Simulation summary

According to r²SCAN, Fe3O4 (space group F-43m, #216) has an electronic DOS in a window of about ±0.4 eV centered on the Fermi energy of 0.424 states/eV per atom, a near-EF spin polarization of -93.89 %, a VRH shear modulus G of 61.93 GPa, an E_VRH of 168.3 GPa, a largest local magnetic moment (spin contribution) of 3.736 Bohr magnetons and a VRH Poisson's ratio of 0.359. In experiments on Fe3O4 (Fd-3m), the ordered moment is 3.6 μB (single crystal, for Fe, 298 K, B (octahedral) site, possibly 1.2% Ti, room temperature uncertain) and the Poisson's ratio is 0.27. In experiments on Fe3O4 (cubic, Fd-3m), the Young's modulus is 230 GPa (polycrystal, 293 K, isotropic average from single-crystal data). In experiments on Fe3O4 (magnetite, inverse spinel, Fd-3m), the shear modulus is 60.3 GPa (single crystal, VRH average from single-crystal constants, GHz ultrasonic interferometry). According to rSCAN, GaIn5Sb6 (space group C2/m, #12) (under 1 GPa) (remark: doubtful) has an electronic DOS in a window of about ±0.4 eV centered on the Fermi energy of 0.506 states/eV per atom. According to PBE+D3(BJ), W3NbSe8 (space group Imm2, #44) (remark: doubtful) has an electronic DOS in a window of about ±0.4 eV centered on the Fermi energy of 0.266 states/eV per atom. At the r²SCAN level, NiCoMn2 (space group Pmmm, #47) (under 12 GPa) shows an electronic DOS in a window of about ±0.4 eV centered on the Fermi energy of 0.871 states/eV per atom, a near-EF spin polarization of -42.32 % and a largest local magnetic moment (spin contribution) of 3.208 Bohr magnetons. At the r²SCAN+D3(BJ)-ATM level, NbMo3S8 (space group P-6m2, #187) shows an electronic DOS in a window of about ±0.4 eV centered on the Fermi energy of 0.183 states/eV per atom. According to PBE, L10 FePt (space group P4/mmm, #123) has an electronic DOS in a window of about ±0.4 eV centered on the Fermi energy of 1.108 states/eV per atom and a largest local magnetic moment (spin contribution) of 3.003 Bohr magnetons. Measurements on FePt (P4/mmm) find an ordered moment of 2.8 μB (for Fe, by neutron diffraction, on a bulk sample). At the r²SCAN level, Ti3CN2 (space group Cmmm) shows an electronic DOS in a window of about ±0.4 eV centered on the Fermi energy of 0.341 states/eV per atom. According to PBEsol, GeMoO5 (space group Pmn21, #31) (uniaxial [010] strain of +1.5%) has an electronic DOS in a window of about ±0.4 eV centered on the Fermi energy of 0.162 states/eV per atom and a σ_uniaxial (tensile > 0) of 5.611 GPa. According to PBEsol, ZrHfN2 (space group C2/m, #12) (in the unit cell of HfTiN2) has an electronic DOS in a window of about ±0.4 eV centered on the Fermi energy of 0.275 states/eV per atom. At the vdW-DF2 level, W3NbS7Se (space group Cm, #8) (uniaxial [100] strain of +1%) shows an electronic DOS in a window of about ±0.4 eV centered on the Fermi energy of 0.238 states/eV per atom. According to RPBE, MoSi3O8 (space group P-4m2) (at 12 GPa) has an electronic DOS in a window of about ±0.4 eV centered on the Fermi energy of 0.196 states/eV per atom, a near-EF spin polarization of -12.77 % and a largest local magnetic moment (spin contribution) of 0.336 Bohr magnetons. According to r²SCAN, Hf2Zr3VN6 (space group C2) has an electronic DOS in a window of about ±0.4 eV centered on the Fermi energy of 0.361 states/eV per atom.